Computed values

Compound  Symmetry  System  expt.  Functional  Remark  Result
ordered MgS0.5Se0.5  I-4m2  N atom occupying a S lattice site, on 1 of 8 sublattice sites  -  revPBE  doubtful: it includes the strain energy of another functional's geometry  substitution energy 3.71 eV
ZrTiN2  P4/mmm  neutral N vacancy (next to 2 Ti and 4 Zr), 32-atom cell  -  LDA  -  average outward breathing displacement of the defect's nearest neighbours 0.055 Å; maximum host-atom displacement 0.116 Å
Sn2GeSiO8  C2  -  -  PBEsol  doubtful  harmonic average of the effective mass of holes over crystal directions 4.380 mₑ
CdO  Fm-3m  -  volume 12.94 Å³/atom (diffraction)  revTPSS  -  cell volume per atom 13.2 Å^3/atom
2H-TaS2  P63/mmc  sheet, 1 layer  -  MACE-MPA-0 (machine-learned potential)  doubtful: it includes the strain energy of another functional's geometry  formation energy -1.05 eV/atom
C54 titanium digermanide (010)  Fddd  10.7 Å thick layer  -  PBEsol  -  density of electronic states g(E) within roughly 0.2 eV on either side of the Fermi level 0.535 states/eV per atom
costibite cobalt antimony sulfide (100)  Pmn21  5.4 Å thick layer  -  r2SCAN  -  density of electronic states g(E) within roughly 0.2 eV on either side of the Fermi level 0.361 states/eV per atom; near-E_F spin polarization 14.70 %; largest local spin magnetic moment μ_spin 1.064 μ_B
ZrCuSn2 (100)  P4/nmm  6.2 Å thick layer  -  PET-OMat-S (machine-learned potential)  -  surface energy 1.16 J/m²
wurtzite gallium(III) phosphide (10-10)  -  13.2 Å thick layer  GaP (F-43m): surface energy 2 J/m² (single crystal, (111) face, indentation bend fracture)  PBEsol  doubtful: it includes the strain energy of another functional's geometry  surface energy 0.76 J/m²
InGaSeTe  -  sheet  -  PBE  doubtful  electron affinity 4.32 eV
Hf3TiC2N2  P4mm  Cl atom occupying a N lattice site (next to 2 Hf and 4 Ti), on 1 of 8 sublattice sites  -  r2SCAN  -  density of electronic states g(E) within roughly 0.4 eV on either side of the Fermi level 0.244 states/eV per atom
PbCdTe2  R-3m  (10-10) surface, 3.9 Å film  -  MACE-MPA-0 (machine-learned potential)  -  surface energy 0.22 J/m²
Mn4Fe8CoNi3  I4mm  -  -  SevenNet-l3i5 (machine-learned potential)  -  Γ-point frequency of the computational cell's topmost phonon branch 285.3 cm^-1; ΔE_mix vs. P4mm MnFe2Co and P4mm MnFe2Ni 3.066 meV atom⁻¹
YAlO3 (yttrium orthoaluminate)  R-3c  (11-20) surface, 7.9 Å thick layer  -  PBEsol  -  IP 6.50 eV
SnS2  I-42d  (110) surface, 13.6 Å film  SnS2 (P-3m1): ionisation energy 6.44 eV (single crystal, 300 K, slight surface contamination, possible band bending, XPS)  PBEsol  -  IP 6.49 eV
ordered InSe0.5S0.5  P3m1  nanosheet, 1-layer-thick film  -  revPBE+D3(BJ)  doubtful  IP 6.09 eV
WRuSi  P31m  Ge atom occupying a Si lattice site (3-fold site), on 1 of 9 sublattice sites  -  PBE  doubtful: the average over energy may be far from the value at the Fermi level itself, and can even change the other way  density of electronic states g(E) within roughly 0.4 eV on either side of the Fermi level 0.876 states/eV per atom
LaY3O6  P3m1  -  -  r2SCAN+rVV10  -  formation energy -3.83 eV/atom
Cs2O (cesium monoxide)  -  (11-20) thin film, roughly 8 Å in thickness, outermost Cs sites occupied by K  -  PBE+D3(BJ)  -  IP 1.87 eV
MgZnO2  R3m  -  MgZnO2 (alloy, P63mc): band gap 4.5 eV (film)  HSEsol  -  calculated VBM–CBM gap 3.29 eV
LiH2OCl  Cmcm  -  -  PBE+D2  -  calculated VBM–CBM gap 5.69 eV
β-Ge3N4  P63/m  (0001) surface, 4.7 Å film  -  PBE  -  IP 6.11 eV
Zr3Cd  Pm-3m  -  -  PBEsol  -  density of electronic states g(E) within roughly 0.2 eV on either side of the Fermi level 0.906 states/eV per atom
BiSbSeTe2  Pm  nanosheet, 1-layer-thick film  -  HSE06  doubtful  IP 5.41 eV
Rb2AgSbI6  P4/mmm  -  -  PBEsol  -  calculated density 4.627 g/cc; average nearest-neighbor distance 3.118 Å; lattice parameter a 5.883 Å; unit-cell parameter c 12.05 Å; mean separation ⟨d⟩ between rubidium and its 12 closest neighbors 4.227 Å
PtPdGeSi (010)  P21/m  7.2 Å thick layer  -  PBE  -  density of electronic states g(E) within roughly 0.2 eV on either side of the Fermi level 0.365 states/eV per atom
PtNiSi  F-43m  -  -  SevenNet-l3i5 (machine-learned potential)  -  bulk modulus B_0 164 GPa
Fe2Co3ZnO8  Imm2  -  -  RPBE  -  density of electronic states g(E) within roughly 0.4 eV on either side of the Fermi level 0.431 states/eV per atom; near-E_F spin polarization -90.42 %; largest local spin magnetic moment μ_spin 2.247 μ_B
LiCu2Cd  P63/mmc  -  -  PET-MAD-S 1.6 (machine-learned potential)  -  cell volume per atom 14.8 Å^3/atom
ordered Si0.5Ge0.5  P1  -  Si0.5Ge0.5 (alloy, amorphous): optical gap 1.45 eV (film, hydrogenated a-Si,Ge:H, about 50 at.% Ge, glow discharge, Tauc plot)  MS2  -  calculated widest band gap in the vicinity of the Fermi level 0.964 eV; calculated highest occupied to lowest unoccupied eigenvalue gap 0.964 eV
orthorhombic rhodium germanide (001)  -  6.5 Å thick layer  -  r2SCAN  doubtful  density of electronic states g(E) within roughly 0.2 eV on either side of the Fermi level 0.265 states/eV per atom
HfTi2N3 (10-10)  P-3m1  10.6 Å thick layer  -  AM05  -  density of electronic states g(E) within roughly 0.2 eV on either side of the Fermi level 0.442 states/eV per atom